At the SG4 level, β-NbPt$_3$ (external pressure of 10 GPa) shows an average volume per atom of 15 Å^3/atom. In the lab, NbPt3 (P21/m) at ambient pressure shows a volume of 15.35 Å³/atom (diffraction). According to optPBE-vdW, monoclinic S$_6$SnTaZr [Cm] has an average volume per atom of 23 Å^3/atom. At the HSE06 level, tetragonal AlPbTa$_4$ [I422] shows an average volume per atom of 19 Å^3/atom. At the PBEsol level, tetragonal CuGaOTe [P4/nmm] shows an average volume per atom of 16 Å^3/atom. At the MACE-MPA-0 (machine-learned potential) level, Ca4Au2O [P21/m] shows an average volume per atom of 27 Å^3/atom. At the optPBE-vdW level, tetragonal AlP$_2$Pt$_{10}$Ti [I4/mmm] shows an average volume per atom of 16 Å^3/atom. According to PBEsol, orthorhombic Ni$_3$PdPtY [Imma] has an average volume per atom of 15 Å^3/atom. At the PBEsol level, orthorhombic ordered Ta$_{1.5}$Nb$_{1.5}$W [Imm2] (external pressure of 8 GPa) shows an average volume per atom of 16 Å^3/atom.